First-principles data

Formula, Space group, Case, Theory, Result, experimental value
KTlCl4, I41/a, +3% biaxial strain in the (100) plane, PET-MAD-S 1.6 (machine-learned potential), volume 32 Å3/atom, unstrained KTlCl4 (I41/a): volume = 30.33 Å³/atom (diffraction)
TaMoCo3Ni3, Amm2, -, r2SCAN, bulk elastic modulus 267 GPa, -
PuGa2, P6/mmm, "+2.25% biaxial strain in the (11-20) plane, other dimensions held", PBEsol, density of electronic states g(E) within roughly 0.2 eV on either side of the Fermi level 2.074 states/eV per atom; ⟨vF⟩ 1.379 10⁵ m/s; spin polarization ratio near the Fermi energy 70.33 %; maximum spin magnetic moment on a single atom 5.261 μ_B; energy relative to the unstrained structure 9.236 meV atom⁻¹; direction-averaged in-plane stress σip (positive for tension) 3.667 GPa, -
CdIn2Se4, P-42m, at the lattice parameters of MgIn2Se4, r2SCAN, C33 47.37 GPa; C44 23.44 GPa; Poisson's ratio (Voigt–Reuss–Hill average) 0.302; polycrystalline longitudinal elastic wave velocity vl 3.343 km/s; vt (polycrystal) 1.782 km/s; Debye temperature ΘD from the average sound velocity 193.8 K, -